Calculated properties

In the lab, PbO (P4/nmm) shows a volume of 19.63 Å³/atom (78 K, diffraction). HSE gives plumbous oxide (PbO) [Im$\bar{3}$] a V/N of 28.5 Å^3/atom. RPBE gives Ba$_3$In$_2$N$_4$ [C2/c] (compare: mixture) a volume calculated with the RPBE functional of 21.39 Å^3/atom and an energy of formation E$_f$ at the RPBE level of -0.101 eV per atom.